| formula | space group | system | theory | volume [Å³/atom] | lab value |
|---|---|---|---|---|---|
| B2NP | P3m1, #156 | at 6 GPa | GFN1-xTB (tight binding) | 9.2 | - |
| cinnabar-type mercury telluride | - | - | r²SCAN | 32.7 | HgTe (F-43m): volume 33.50 Å³/atom (diffraction) |